Calculated properties

formula & space group & system & experimental value & theory & remark & result \\
\hline
ScMn$_2$Al$_5$ & I4/mmm & (001)-plane biaxial strain: +1.6% & - & TM & - & net spin moment 0.00 μ_B/atom \\
PdPt$_3$In$_4$ & Im-3m & uniaxial strain ε = +0.75% along [110] & - & r²SCAN+SOC & - & calculated E$_g$ 0.00 eV \\
Co$_3$Ni$_4$ & I4/mmm & under 2 GPa & - & GGA-PBEsol & - & relative volume change -0.834 % \\
CoRuBr$_6$ & C2/m & - & - & LDA & - & calculated E$_g$ 0.00 eV \\
ordered Sr$_{0.25}$Ca$_{0.75}$TiO$_3$ & Amm2 & - & - & r²SCAN & - & ΔH$_f$ -3.48 eV per atom \\
Mn$_3$CoNi$_{12}$ & P4/mmm & - & - & SevenNet-0 (machine-learned potential) & - & lowest zone-center optical phonon frequency (negative if imaginary) 65.98 1/cm \\
HfGeO4 & Cmmm & - & - & LDA & - & ΔH$_f$ -2.86 eV per atom \\
CuSiBiS & R3m & - & - & MACE-MPA-0+D3(BJ) (machine-learned potential) & - & bulk modulus B 64 GPa \\
ordered Pb$_2$SnS$_{1.5}$Se$_{1.5}$ & Cm & - & - & HSE & - & cell volume per atom 27.8 Å3/atom \\
UCuP$_2$ & P4/nmm & - & - & r²SCAN & - & bulk modulus B 113 GPa \\
GaAl$_2$PAs$_2$ & Imm2 & (100)-plane biaxial strain: -1% & - & GGA-PBEsol & - & cell volume per atom 21.7 Å3/atom \\
BeMgHgSe3 & Cm & - & - & GGA-PBEsol & - & ΔH$_f$ -0.69 eV per atom \\
CuIn$_6$Sb$_2$ & P-62m & - & - & LDA & doubtful & density of electronic states g(E) within roughly 0.2 eV on either side of the Fermi level 0.484 states/eV per atom \\
Rb2SrCdBi2 & P-4m2 & - & - & PET-OMAD-S (machine-learned potential) & - & Voigt–Reuss–Hill shear modulus 9.17 GPa; E$_{VRH}$ 23.26 GPa; single-crystal elastic constant C11 31.02 GPa; single-crystal elastic constant C12 11.22 GPa; single-crystal elastic constant C13 10.12 GPa; single-crystal elastic constant C33 26.05 GPa \\
Rb$_2$LiAsF$_6$ & Fm-3m & - & - & r²SCAN & doubtful & m$_h$* (harmonic average over directions) 2.602 m_e \\
Cu$_6$Si & P4/mmm & - & - & GGA-PBEsol & - & calculated E$_g$ 0.00 eV \\
CrRu$_2$MgZn & Pmmn & +2.25% biaxial strain in (100), no Poisson relaxation & - & HSEsol & - & density of electronic states g(E) within roughly 0.4 eV on either side of the Fermi level 0.307 states/eV per atom; elastic strain energy 11.91 meV atom⁻¹; avg. in-plane stress (+ = tension) 6.036 GPa \\
Cs2HfBr5I & I4mm & - & - & HSE & - & calculated E$_g$ 3.89 eV \\
Mo2RhNi & P4/mmm & - & - & MACE-MPA-0 (machine-learned potential) & without LO-TO splitting & highest Γ-point phonon frequency 193 1/cm \\
TaNi$_2$Al$_5$ & I4/mmm & - & - & HISS & - & cell volume per atom 13.6 Å3/atom \\
CaCu$_2$O$_3$ & Pmmn & (001)-plane biaxial strain: +1% & - & PBEsol+DMFT & - & largest persistent d-electron local moment in the paramagnet 0.823 μB; largest unscreened (instantaneous) d-shell local moment 0.930 μB \\
Fe2PtNiN & P4/mmm, no. 123 & - & - & HSE & doubtful: it includes the strain energy of another functional's geometry & ΔH$_f$ -0.26 eV per atom \\
C9H7N5 & P-1 & at 4.5 GPa & C9H7N5 (P-1) at ambient pressure: volume 10.68 Å³/atom (293 K, diffraction) & r²SCAN+D3(BJ)-ATM & - & cell volume per atom 8.3 Å3/atom \\
HfMoN$_2$ & P-6m2 & -2.25% biaxial strain in (10-10), no Poisson relaxation & - & PET-MAD-S 1.6 (machine-learned potential) & - & elastic strain energy 24.67 meV atom⁻¹; avg. in-plane stress (+ = tension) -16.88 GPa \\